Computed values

formula, space group, system, functional, remark, result, observed
cubic WCaSr2O6, -, at 8 GPa, GGA-PBE, -, V/N 13.7 Å3/atom, "WCaSr2O6 (P21/c) at ambient pressure: volume 13.84 Å³/atom (293 K, diffraction)"
Y3TiO6, P-62m, -1% biaxial strain in the (0001) plane, r²SCAN, -, V/N 16.9 Å3/atom, -
As4Se3S3, -, 2D sheet, r2SCAN+rVV10, doubtful, ionization energy 5.58 eV, -
monoclinic AgNa5F6, P2/m, "+2.4% uniaxial strain along [100], other dimensions held", GGA-PBE, -, calculated E_gap 2.46 eV, -
hexagonal SiSn, P6_3mc, -, r²SCAN, -, "polycrystalline longitudinal sound velocity 5.169 km s⁻¹; speed of sound (shear waves, polycrystal) 3.073 km s⁻¹; Debye temperature Θ_D from the average sound velocity 337.0 K", -
monoclinic Al3B5N8, Cm, "+2% uniaxial strain along [100], other dimensions held", PBEsol+D3(BJ), doubtful, orientationally averaged effective hole mass (harmonic average) 0.770 m₀, -
rhombohedral Al4YN5, R-3m, -, GGA-PBEsol, -, orientationally averaged effective hole mass (harmonic average) 0.431 m₀, -
cubic perovskite calcium zirconium trioxide, -, -, LDA (VWN), doubtful, orientationally averaged effective hole mass (harmonic average) 1.271 m₀, -
rhombohedral CuCo, R-3m, -, PET-OMat-S (machine-learned potential), -, formation enthalpy 0.14 eV/atom, -
tetragonal CdSiBi2, P-4m2, -, GGA-PBE, -, K_0 25 GPa, -
CuO2, Fd-3m, -, GGA-PBE, doubtful, formation enthalpy 0.02 eV/atom, -
monoclinic NiFeMn2, P2/m, -0.8% biaxial strain in the (001) plane, GGA-PBE, doubtful, net spin moment 0.48 μB per atom, -
TmZn, Pm-3m, -, r²SCAN, -, V/N 22.1 Å3/atom, volume 21.70 Å³/atom (diffraction)
cubic GaReBe4, F-43m, +1% uniaxial strain along [111], SevenNet-l3i5 (machine-learned potential), -, energy difference ΔE with respect to the unstrained lattice -1.158 meV/atom; longitudinal stress in uniaxial tension (+) or compression (−) -1.137 GPa, -
rhombohedral HgPbS2, R-3m, -, revPBE, -, calculated direct band gap 0.946 eV, -
hexagonal MoWTe4, P-6m2, -3% biaxial strain in the (0001) plane, PBE+SOC, -, calculated E_gap 0.38 eV, -
rhombohedral Zn4CdS3Se2, R3m, -, r2SCAN+rVV10, -, average electron effective mass 0.16 m₀, -
orthorhombic Sn4ZnMgO10, Amm2, -, r²SCAN, -, V/N 13.0 Å3/atom, -
monoclinic ZnHgCdTe3, Cm, -, r²SCAN, -, formation enthalpy -0.43 eV/atom, -
hexagonal ZnW6SiSe6, P-6, +2.25% uniaxial strain along [0001], PET-MAD-S 1.6 (machine-learned potential), -, energy difference ΔE with respect to the unstrained lattice 6.574 meV/atom; longitudinal stress in uniaxial tension (+) or compression (−) 4.902 GPa, -
orthorhombic SnSi4C5, Imm2, at 4 GPa, GFN1-xTB (tight binding), -, V/N 11.4 Å3/atom, -
cubic bismuth arsenide (BiAs), F-43m, -, GGA-PBE, -, formation enthalpy 0.23 eV/atom, -
monoclinic NbHfN2, C2, -, PET-MAD-S 1.6 (machine-learned potential), -, V/N 11.3 Å3/atom, -
cubic Fe2ReSi, Fm-3m, -, GGA-PBEsol, -, formation enthalpy -0.12 eV/atom, -